Calculated properties

When VB2 (P6/mmm) is measured, a = 2.998 Å.
Task: estimate the r²SCAN+rVV10 result for AlB2-type VB2 (P6/mmm).
Answer: cell length a 2.983 angstrom and length of lattice vector c 3.006 angstrom

When Tl2Ba2CaCu2O8 (I4/mmm) is measured, a = 3.86, c = 29.39 Å (Bi2212 type).
Task: estimate the vdW-DF3-opt2 result for Tl-2212 (Tl-2212).
Answer: cell length a 3.843 angstrom and length of lattice vector c 29.870 angstrom

Experiment gives LaTi2Al20 (Fd-3m) a = 14.771 Å (298 K, diffraction).
Task: estimate the revTPSS result for LaTi2Al20 (Fd-3m).
Answer: cell length a 14.641 angstrom

Measurements on TiCr2 (P63/mmc) find a = 4.932, c = 7.961 Å (MgZn2 type (C14), high-temperature phase).
Q: What does rev-vdW-DF2 give for C14 Laves phase TiCr2?
A: The cell length a is 4.848 angstrom and the length of lattice vector c is 7.773 angstrom.

In experiments on OsSb2 (Pnnm), a = 5.938, b = 6.696, c = 3.204 Å (298 K, diffraction, on the paper's own axes).
Q: What does r²SCAN give for marcasite-type osmium diantimonide?
A: The cell length a is 5.969 angstrom, the b-axis lattice constant is 6.727 angstrom and the length of lattice vector c is 3.244 angstrom.

In experiments on BiSBr (Pnma), a = 8.155, b = 4.064, c = 9.86 Å (powder X-ray diffraction, on the paper's own axes).
Task: estimate the HSEsol result for demicheleite-(Br) (bismuth sulfobromide) (Pnma, orthorhombic).
Answer: cell length a 8.121 angstrom, b-axis lattice constant 4.018 angstrom and length of lattice vector c 9.983 angstrom

Experimentally, Cd2SiO4 (Fddd) has a = 6.011 Å (single crystal, single-crystal X-ray diffraction, on the paper's own axes).
Q: What does vdW-DF2 give for thenardite-type cadmium orthosilicate?
A: The cell length a is 6.185 angstrom, the b-axis lattice constant is 10.149 angstrom and the length of lattice vector c is 12.136 angstrom.

When EuTe (Fm-3m) is measured, a = 6.59 Å (normal pressure).
Task: estimate the r²SCANh result for rock salt europium telluride (Fm-3m, cubic).
Answer: cell length a 6.611 angstrom

Task: estimate the AM05 result for monoclinic KCu4AsS4 (P2_1, monoclinic).
Answer: cell length a 6.458 angstrom, b-axis lattice constant 6.334 angstrom, length of lattice vector c 9.483 angstrom and lattice angle β 102.57 degrees

Experiment gives BaHo2CuO5 (Pnma) a = 12.182, b = 5.663, c = 7.134 Å (diffraction, on the paper's own axes).
Q: What does revPBE+D3 give for green phase BaHo2CuO5?
A: The cell length a is 12.119 angstrom, the b-axis lattice constant is 5.646 angstrom and the length of lattice vector c is 7.120 angstrom.

Experimentally, CoS2 (Pa-3) has a = 5.535 Å.
Q: What does BLYP give for pyrite cobalt disulfide?
A: The cell length a is 5.661 angstrom.

As measured, CsLiSO4 (Pnma) has a = 8.809, b = 5.449, c = 9.444 Å (diffraction, on the paper's own axes).
Task: estimate the B3LYP result for orthorhombic cesium lithium sulfate (Pnma, orthorhombic).
Answer: cell length a 9.002 angstrom, b-axis lattice constant 5.505 angstrom and length of lattice vector c 9.638 angstrom

In experiments on NiSe2 (Pa-3), a = 5.96 Å (pyrite).
Task: estimate the LAK result for pyrite-type nickel diselenide (Pa-3, cubic).
Answer: cell length a 6.209 angstrom

When PbTiO3 (P4mm) is measured, a = 3.897, c = 4.144 Å (tetragonal).
Q: What does HSE06+D3 give for tetragonal lead titanate?
A: The cell length a is 3.853 angstrom and the length of lattice vector c is 4.137 angstrom.

Experiment gives TmAu (Pm-3m) a = 3.52 Å (diffraction).
Q: What does B3LYP give for B2 TmAu?
A: The cell length a is 3.582 angstrom.

Experiment gives BiVO4 (I41/a) a = 5.147, c = 11.722 Å (tetragonal scheelite type).
Task: estimate the PBE+U result for tetragonal scheelite bismuth vanadate (I4_1/a, tetragonal).
Answer: cell length a 5.171 angstrom and length of lattice vector c 11.770 angstrom

As measured, CsCeCdSe3 (Cmcm) has a = 4.388, b = 15.758, c = 11.424 Å (153 K, diffraction, on the paper's own axes).
Q: What does r²SCAN give for CsCeCdSe3 (Cmcm)?
A: The cell length a is 4.401 angstrom, the b-axis lattice constant is 16.092 angstrom and the length of lattice vector c is 11.489 angstrom.

In experiments on V5Si3 (I4/mcm), a = 9.428, c = 4.755 Å (tetragonal).
Q: What does PBE give for D8m pentavanadium trisilicide?
A: The cell length a is 9.396 angstrom and the length of lattice vector c is 4.730 angstrom.

In experiments on Sc (P63/mmc), a = 3.31 Å (hexagonal).
Q: What does revTPSS give for hcp Sc (P63/mmc)?
A: The cell length a is 3.297 angstrom and the length of lattice vector c is 5.134 angstrom.

Measurements on CdIn2Te4 (I-4) find a = 6.205, c = 12.4 Å (thiogallate).
Q: What does r²SCAN give for defect chalcopyrite cadmium indium telluride (I-4, tetragonal)?
A: The cell length a is 6.360 angstrom and the length of lattice vector c is 12.580 angstrom.

As measured, Nb3Ir (Pm-3n) has a = 5.139 Å (A15).
Task: estimate the PBEsol result for A15 Nb3Ir.
Answer: cell length a 5.111 angstrom

In experiments on ZnCO3 (R-3c), a = 4.653, c = 15.025 Å (calcite type (smithsonite), 299 K, X-ray diffraction).
Q: What does PBE give for smithsonite (zinc carbonate)?
A: The cell length a is 4.711 angstrom and the length of lattice vector c is 15.264 angstrom.

In experiments on SbSeI (Pnma), a = 8.708, b = 4.131, c = 10.422 Å (on the paper's own axes).
Q: What does PBE0 give for SbSeI (Pnma)?
A: The cell length a is 9.106 angstrom, the b-axis lattice constant is 4.155 angstrom and the length of lattice vector c is 10.963 angstrom.

In experiments on NaInTe2 (I4/mcm), a = 8.33, c = 7.27 Å (diffraction).
Q: What does HSEsol give for tetragonal NaInTe2 (I4/mcm, tetragonal)?
A: The cell length a is 8.232 angstrom and the length of lattice vector c is 7.147 angstrom.